First-principles data

orthorhombic AlIn (No. 63)
functional: PBEsol
cell volume per atom: 21.1 Å³ per atom

cubic CuO4Zn3 (No. 221)
functional: rVV10
cell volume per atom: 10.2 Å³ per atom

tetragonal Cu2InNi (No. 123)
functional: optB86b-vdW
cell volume per atom: 13.5 Å³ per atom

orthorhombic AuLuOS (No. 67)
functional: HSE06
cell volume per atom: 17.2 Å³ per atom

monoclinic Cu2Ga2MgS5 (No. 8)
functional: HSE06
cell volume per atom: 19.7 Å³ per atom

α-silver aluminum oxide, +0.8% biaxial strain in the (0001) plane
functional: PBEsol
cell volume per atom: 11.1 Å³ per atom
lab value: unstrained AgAlO2 (P63/mmc): volume 11.09 Å³/atom (diffraction)

Ge4SSe2Te (R3m)
functional: SOGGA11
remark: doubtful: it relaxed to a cell whose proportions differ from the given one's by over 8%
cell volume per atom: 21.1 Å³ per atom

hexagonal C2GeSi (No. 187)
functional: rev-vdW-DF2
cell volume per atom: 15.1 Å³ per atom

orthorhombic CoSiO3 (cobalt metasilicate) (No. 51)
functional: r2SCAN+rVV10
cell volume per atom: 11.0 Å³ per atom
lab value: CoSiO3 (Pbca): volume 10.62 Å³/atom (diffraction)

orthorhombic AuPt2Y2 (No. 71)
functional: r2SCAN+rVV10
cell volume per atom: 21.0 Å³ per atom

rhombohedral GeIrSi3V3 (No. 146)
functional: r2SCAN+rVV10
cell volume per atom: 13.3 Å³ per atom

monoclinic PdSc5 (No. 12)
functional: r²SCAN
cell volume per atom: 22.5 Å³ per atom

TiWS2Te2 (P-6m2), +2% uniaxial strain along [11-20]
functional: optB88-vdW
cell volume per atom: 22.5 Å³ per atom

rhombohedral Cu2LaNi (No. 160)
functional: r2SCAN+rVV10
cell volume per atom: 17.7 Å³ per atom

tetragonal La2O5Se2Zr2 (No. 139), at 6 GPa
functional: PET-MAD-S 1.6 (machine-learned potential)
cell volume per atom: 17.9 Å³ per atom

monoclinic AgCd3In4Sr4 (No. 6)
functional: SevenNet-0 (machine-learned potential)
cell volume per atom: 29.5 Å³ per atom